We ran RPBE on WP (tungsten phosphide) (Fm-3m) (under an applied pressure of 2.5 GPa) (remark: doubtful) and found that its mean magnitude of the group velocity on the Fermi surface is 5.546 10⁵ m/s.

We ran SCAN on InGaNSb (R3m) (remark: doubtful) and found that its mean magnitude of the group velocity on the Fermi surface is 4.191 10⁵ m/s.

When NbSbCl (R3m) is calculated with DFT (LDA), the mean magnitude of the group velocity on the Fermi surface is 4.460 10⁵ m/s.

We ran DFT (LDA) on MgCd (Pm-3m) (remark: doubtful) and found that its mean magnitude of the group velocity on the Fermi surface is 12.50 10⁵ m/s.

When NiZnS2 (C2/m) is calculated with DFT-PBEsol, the mean magnitude of the group velocity on the Fermi surface is 3.050 10⁵ m/s.

We ran DFT-PBEsol on CaS3 (calcium trisulfide) (Pmm2) and found that its mean magnitude of the group velocity on the Fermi surface is 13.45 10⁵ m/s.

We ran DFT-PBE on Au3As (Pm-3m) (remark: doubtful) and found that its mean magnitude of the group velocity on the Fermi surface is 9.222 10⁵ m/s.

When CrP (chromium phosphide) (P63/mmc) (in the CrAs lattice) is calculated with DFT-PBEsol (remark: doubtful), the mean magnitude of the group velocity on the Fermi surface is 3.627 10⁵ m/s.

When NaSn3 (Pm-3m) (uniaxial strain ε = +2.4% along [001]) is calculated with PW91 (remark: doubtful), the mean magnitude of the group velocity on the Fermi surface is 6.926 10⁵ m/s.

When NiNbMo2 (Fm-3m) is calculated with DFT-PBE (remark: doubtful), the mean magnitude of the group velocity on the Fermi surface is 2.128 10⁵ m/s.

When L12 hafnium trialuminide is calculated with DFT (r2SCAN) (remark: doubtful), the mean magnitude of the group velocity on the Fermi surface is 8.004 10⁵ m/s.

We ran PW91 on CuGaOS (P3m1) (remark: doubtful) and found that its mean magnitude of the group velocity on the Fermi surface is 3.576 10⁵ m/s.

When AuGaSe2 (P3m1) (in the AuScSe2 lattice) is calculated with PBE+D3(BJ) (remark: doubtful), the mean magnitude of the group velocity on the Fermi surface is 3.603 10⁵ m/s.

When CdIn (Pmmn) (biaxial ε∥ = -1.5%, (001) plane) is calculated with DFT-PBEsol (remark: doubtful), the mean magnitude of the group velocity on the Fermi surface is 11.75 10⁵ m/s and the strain-induced change in total energy is 1.351 meV per atom.

When AgSn (Pm-3m) is calculated with DFT (r2SCAN) (remark: doubtful), the mean magnitude of the group velocity on the Fermi surface is 12.81 10⁵ m/s.

When MnTe (manganese telluride) (P63/mmc) (under an applied pressure of 6 GPa) is calculated with DFT (LDA), the mean magnitude of the group velocity on the Fermi surface is 3.116 10⁵ m/s and the largest local magnetic moment (spin contribution) is 3.770 μB. Experiment gives MnTe (P63/mmc) an ordered moment of 4.62 μB (for Mn, at 2 K, by neutron diffraction, on a single crystal).

We ran DFT (r2SCAN) on Li2InSn (Fm-3m) (remark: doubtful) and found that its mean magnitude of the group velocity on the Fermi surface is 12.09 10⁵ m/s.

When ordered TiSi0.5Ge0.5 (C2/m) (biaxial ε∥ = +2%, (001) plane) is calculated with DFT-PBEsol (remark: doubtful), the mean magnitude of the group velocity on the Fermi surface is 3.601 10⁵ m/s.

We ran revPBE on MgPb (Pmma) (+3% biaxial strain in the (001) plane, other dimensions held) and found that its mean magnitude of the group velocity on the Fermi surface is 10.90 10⁵ m/s.

When ordered Hf0.5Ti0.5N (P-6m2) is calculated with DFT-PBEsol (remark: doubtful), the mean magnitude of the group velocity on the Fermi surface is 4.250 10⁵ m/s.

When trigonal barium disilicide (P-3m1) (+3% shear deformation between [11-20] and [0001]) is calculated with WC (remark: doubtful), the mean magnitude of the group velocity on the Fermi surface is 5.718 10⁵ m/s.

When TiMoN2 (P-3m1) is calculated with DFT (r2SCAN), the mean magnitude of the group velocity on the Fermi surface is 3.626 10⁵ m/s.

We ran DFT (r2SCAN) on PdAu (R-3m) (biaxial ε∥ = +1%, (0001) plane) and found that its mean magnitude of the group velocity on the Fermi surface is 5.329 10⁵ m/s.

We ran DFT-PBE on CuAl3 (R-3m) and found that its mean magnitude of the group velocity on the Fermi surface is 10.20 10⁵ m/s, its polarization-averaged intraband plasma energy is 9.645 eV, its Drude plasma frequency for light polarized in the basal plane is 9.611 eV, its free-carrier plasma energy in the c direction is 9.712 eV, its mean ρ0 × λ over crystal directions is 6.669 10⁻¹⁶ Ω m² and its ab-plane ρ × λ is 6.613 10⁻¹⁶ Ω m².